First-principles data

compound; space group; case; theory; remark; result; lab value
Nb4Al3C6; P63/mmc; -; MACE-MPA-0 (machine-learned potential); -; "second-order elastic constant C44 143.8 GPa; Voigt-Reuss-Hill Poisson ratio ν_VRH 0.286; v_L (polycrystal) 8.550 km s⁻¹; transverse acoustic velocity v_T in polycrystalline form 4.678 km s⁻¹; elastic Debye temperature θ_D 689.3 K"; -
MgSe3Zn2; P3m1; -; MACE-MPA-0 (machine-learned potential); -; lowest zone-center optical phonon frequency (negative if imaginary) 45.84 cm⁻¹; -
Al3Ga3N4Sb2; P3m1; -; rev-vdW-DF2; -; mean density of states in a window of roughly ±0.4 eV centred on E_F 0.206 states/eV per atom; -
Ca2O4Ru; Cmce; biaxial ε_∥ = +2%, (001) plane; r2SCAN; -; mean atomic volume 12.7 Å3/atom; unstrained Ca2O4Ru (Pbca): volume 12.69 Å³/atom (diffraction)
L12 NbRu3; -; biaxial ε_∥ = -2.4%, (001) plane; PBE; -; mean atomic volume 14.5 Å3/atom; -
HfO4Ti; Cmmm; -; SevenNet-l3i5+D3(BJ) (machine-learned potential); -; mean atomic volume 11.5 Å3/atom; -
H2O5SZn; P-1; biaxial ε_∥ = -2.4%, (100) plane; r2SCAN; -; "hole effective mass m_h* harmonically averaged over directions 1.871 m_0; energy relative to the unstrained structure 6.014 meV per atom; mean in-plane stress (negative in compression) -3.726 GPa"; -
Ge5Si4Sn; I-4; +1.6% uniaxial strain parallel to [001]; GFN1-xTB (tight binding); -; calculated direct band gap 0.824 eV; -
Cl2Fe2O5Sr3; I4/mmm; -; PBE; doubtful: it includes the strain energy of another functional's geometry; formation energy per atom -2.17 eV per atom; -
Br2CuLi; Pmn21; -; r2SCAN; doubtful: it includes the strain energy of another functional's geometry; formation energy per atom -1.12 eV per atom; -
Ga3In2N5; R3m; sheared by +4.5% between the [1-100] and [11-20] axes; PBEsol; doubtful: the gap is so narrow that the bands may be crossed or inverted; calculated band gap 0.06 eV; Ga3In2N5 (alloy, P63mc): band gap 2.05 eV (film, optical transmission)
S8Sn3Zr; -; ultrathin sheet; r2SCAN; -; ionization potential (IP) 6.97 eV; -
B2NP; -; ultrathin sheet, +0.8% uniaxial strain along the shortest lattice vector; LAK; -; hole effective mass m_h* harmonically averaged over directions 0.303 m_0; -
Ge8Si7Sn; Cm; biaxial ε_∥ = +1.2%, (100) plane; PBE; -; mean atomic volume 23.3 Å3/atom; -
AlTh; Cmcm; +1.2% uniaxial strain parallel to [100]; PBEsol; -; lowest zone-center optical phonon frequency (negative if imaginary) 78.23 cm⁻¹; -
Hf3NbO8; I-42m; [001] axis strained by -1.5%, remaining dimensions unchanged; MACE-MPA-0 (machine-learned potential); -; "energy relative to the unstrained structure 2.686 meV per atom; uniaxial normal stress (compression negative) -5.273 GPa"; -
thortveitite-type In2O7Si2; -; -; HSE06@PBE; -; calculated band gap 4.65 eV; -
Ra2SrP2O8; R-3m; -; HSE06; -; calculated band gap 7.07 eV; -
4H-BaRuO3; P63/mmc; +2% biaxial strain in the (0001) plane; PBEsol; -; mean in-plane stress (negative in compression) 4.634 GPa; -
Cu4TiW; F-43m; -; PET-OMat-S (machine-learned potential); -; mean atomic volume 13.3 Å3/atom; -
NbO4W; Cmmm; biaxial ε_∥ = +1.2%, (001) plane; PBEsol; -; "mean density of states in a window of roughly ±0.2 eV centred on E_F 0.496 states/eV per atom; energy relative to the unstrained structure 5.354 meV per atom; mean in-plane stress (negative in compression) 6.576 GPa"; -
In3Ag5O4; Pm; -; PBE; -; formation energy per atom -0.33 eV per atom; -
γ-Ge3N4; -; -; PBEsol; doubtful; energy difference ΔE with respect to the P63/m phase 58.20 meV per atom; -
GeO2Pb; Cm; at 2 gigapascals; LDA; -; mean atomic volume 15.3 Å3/atom; -
VWZr; Imma; -1.5% equibiaxial strain in (001), other strain components zero; rev-vdW-DF2; -; "mean density of states in a window of roughly ±0.2 eV centred on E_F 1.078 states/eV per atom; energy relative to the unstrained structure 10.06 meV per atom; mean in-plane stress (negative in compression) -6.603 GPa"; -
Al2AsInP2; Imm2; -; PET-MAD-S 1.6 (machine-learned potential); -; bulk modulus K 71 GPa; -
HfO8TiW2; P2/m; -; PET-OMat-S (machine-learned potential); doubtful: it relaxed to a cell whose proportions differ from the given one's by over 8%; lowest zone-center optical phonon frequency (negative if imaginary) -313.2 cm⁻¹; -
In; I-43d; -; r2SCAN; doubtful; density 7.185 g/cc; In (face-centred tetragonal, I4/mmm): density 7.31 g/cm³ (293 K)
diaboleite (Cl2CuH4O4Pb2); -; biaxial ε_∥ = -1%, (001) plane; PBEsol; -; mean atomic volume 14.1 Å3/atom; unstrained Cl2CuH4O4Pb2 (P4mm): volume 14.63 Å³/atom (diffraction)
jadeite (NaAlSi2O6); C2/c; +0.75% biaxial strain in the (001) plane; HSE06@PBE; -; calculated direct band gap 7.336 eV; -
HfPtSe4; P2/m; -; rVV10; -; "G_VRH 19.47 GPa; E_Hill 49.92 GPa; Voigt-Reuss-Hill Poisson ratio ν_VRH 0.282"; -
CaZn2; Imma; at 3 GPa; LDA; -; mean atomic volume 18.2 Å3/atom; -